When 8H-zinc monosulfide (-2.4% biaxial strain in the (10-10) plane) is calculated with DFT (r2SCAN) (remark: without LO-TO splitting), the top optical phonon is 356 cm⁻¹. Experiment gives unstrained ZnS (F-43m) a highest zone-centre phonon of 278 cm⁻¹ (at 16 K, by Raman scattering).

When Ta2Nb2Pt (Cm) (+1.2% uniaxial strain along [010]) is calculated with hybrid DFT (HSE06), the volume is 17.4 Å³ per atom.

We ran DFT (LDA) on SbB3O6 (C2) and found that its hole mass (harmonic mean over directions) is 2.209 m_e.

We ran DFT (r2SCAN) on MnFe2Si (Fm-3m) (+1.2% shear strain between [110] and [001]) and found that its net moment is 0.75 μB per atom. When unstrained MnFe2Si (L21, Fm-3m) is measured, the saturation moment per atom is 0.44 μB (spontaneous magnetisation at 4.2 or 5 K).

We ran WC on CsSnFBr2 (P21/m) and found that its volume is 30.4 Å³ per atom.

When AuGeBi (P3m1) is calculated with hybrid DFT (HSE06), the lowest optical phonon at the zone centre (negative if imaginary) is 82.34 cm⁻¹.

When Si13C (I-4m2) is calculated with hybrid DFT (HSE06), the calculated smallest direct gap is 0.367 eV.

We ran hybrid DFT (HSE06) on Ta2WNi intermetallic (P4/mmm) and found that its density of states within about 0.2 eV of the Fermi level is 0.617 states/eV per atom and its mean Fermi velocity is 3.917 10⁵ m/s.

We ran EV93 on cesium gold copper arsenide (Cs4AuCuAs2) (C2/m) (+1.5% uniaxial strain along [100], other dimensions held) and found that its calculated smallest direct gap is 1.278 eV.

We ran optPBE-vdW on As2Te5 (Fdd2) (remark: doubtful: it relaxed to a cell whose proportions differ from the given one's by over 8%) and found that its energy of formation is 0.11 eV per atom.

We ran hybrid DFT (HSE06) on CaMgZn intermetallic (I4mm) (remark: doubtful: it relaxed to a cell whose proportions differ from the given one's by over 8%) and found that its energy of formation is -0.11 eV per atom.

We ran BEEF-vdW on Cd6Se3STe2 (C2) and found that its hole mass (harmonic mean over directions) is 0.147 m_e and its energy of mixing from Cd3Se2Te and Cd3S2Te in the I-4m2 structure is 1.272 meV/atom.